Simulation summary

orthorhombic Sr3Ga2SnGe (space group Imm2) by HSE => volume per atom 29.5 A^3/atom
orthorhombic Rb3ClI2 (space group Immm) by GGA-PBEsol => volume per atom 43.9 A^3/atom
trigonal Sc3HfAl8 (space group P3m1) by MACE-MPA-0 (machine-learned potential) => volume per atom 18.1 A^3/atom
tetragonal Zr2TiNi (space group P4/mmm) by SOGGA => volume per atom 17.5 A^3/atom
hexagonal LaAu3Cu2 (space group P6/mmm) by r²SCAN => volume per atom 18.9 A^3/atom
rhombohedral CsAsS2 (space group R-3m) by vdW-DF-C09 => volume per atom 25.7 A^3/atom
tetragonal V2Sn (space group I4/mmm) by HSE => volume per atom 15.4 A^3/atom
orthorhombic Cd2ZrO4 (space group Pbam) by SevenNet-l3i5 (machine-learned potential) => volume per atom 13.6 A^3/atom
orthorhombic Rb2CuAuC4 (space group Pmmm) by MACE-MPA-0 (machine-learned potential) (remark: doubtful: it relaxed to a cell whose proportions differ from the given one's by over 8%) => volume per atom 25.1 A^3/atom
monoclinic BaSrPtO3 (space group C2/m) by GGA-PBEsol => volume per atom 16.0 A^3/atom
rhombohedral ordered Mg0.6Zn0.4Se0.4Te0.6 (space group R3m), biaxially strained by +2% in the (10-10) plane by r²SCAN => volume per atom 29.5 A^3/atom
tetragonal TiRu (space group P4/mmm) by TPSS => volume per atom 14.4 A^3/atom [expt.: TiRu (Pm-3m): volume = 14.42 Å³/atom (diffraction)]
alpha-cristobalite GeO2 (space group P41212), uniaxial strain ε = +1.5% along [100] by GGA-PBEsol => volume per atom 15.0 A^3/atom [expt.: unstrained GeO2 (P42/mnm): volume = 9.20 Å³/atom (diffraction)]
tetragonal Ag5Al (space group P4/mmm), uniaxial strain ε = -1.5% along [100] by PET-OMAD-S (machine-learned potential) => volume per atom 16.3 A^3/atom
trigonal PtAl3 (space group P-3m1) by revTPSS => volume per atom 15.5 A^3/atom
tetragonal Li2SrSiO4 (space group I-42m) by DFT-LDA => volume per atom 10.7 A^3/atom
tetragonal AgHg2GaS4 (space group I-42m), biaxially strained by -1% in the (001) plane by GGA-PBEsol => volume per atom 23.0 A^3/atom
cubic Li3SeH (space group Pm-3m) by DFT-LDA => volume per atom 11.5 A^3/atom
Ba2LaBiO6 (space group R-3) by revTPSS => volume per atom 17.2 A^3/atom
tetragonal NbVC (space group P4/nmm) by r²SCAN => volume per atom 12.2 A^3/atom
rhombohedral SrRh2Zn (space group R-3m) by r²SCAN => volume per atom 22.2 A^3/atom
orthorhombic ZnPb2S3 (space group Immm) by MACE-MPA-0 (machine-learned potential) => volume per atom 23.5 A^3/atom
tetragonal Pt5Rh (space group P4/mmm) by LAK => volume per atom 15.8 A^3/atom
TaMn4Pt (space group F-43m) by HSE => volume per atom 12.2 A^3/atom
monoclinic BiSbSe2Te (space group P21/m) by vdW-DF-cx => volume per atom 29.2 A^3/atom
rhombohedral ordered Ga0.5Al0.5Sb (space group R3m) by GGA-PBEsol => volume per atom 28.9 A^3/atom
monoclinic ordered YScSe1.5S0.5 (space group Pm) by r²SCAN => volume per atom 21.6 A^3/atom
hexagonal TeAsCl (space group P63mc), uniaxial strain ε = -2.4% along [1-100] by r2SCAN+D3(BJ) => volume per atom 26.5 A^3/atom
rhombohedral Ga7P3As3Sb (space group R3m) by PET-MAD-S 1.6 (machine-learned potential) => volume per atom 22.5 A^3/atom
HfPdAgZn (space group F-43m) by r2SCAN+rVV10 => volume per atom 16.4 A^3/atom
tetragonal BaMg (space group P4/mmm) by r²SCAN => volume per atom 41.9 A^3/atom
tetragonal NiCu2Pt (space group P4/mmm) by vdW-DF-C09 => volume per atom 12.1 A^3/atom